Task: estimate the DFT (PBEsol) result for a neutral V_Zr center (site 2 of 2) in hafnium zirconium oxide (HfZr3O8) (Amm2) (24 atoms/cell).
Answer: average outward breathing displacement of the defect's nearest neighbours 0.274 angstrom and maximum displacement of a host atom from its unrelaxed position 0.345 angstrom

When bulk BiCuSeO (tetragonal ZrCuSiAs type, P4/nmm) is measured, the band gap is 0.8 eV (powder, 300 K, UV-Vis diffuse reflectance).
Q: What does hybrid DFT (HSE06) give for the (100) surface of BiCuSeO (P4/nmm) (3.9-Å-thick slab)?
A: The computed bandgap is 1.16 eV.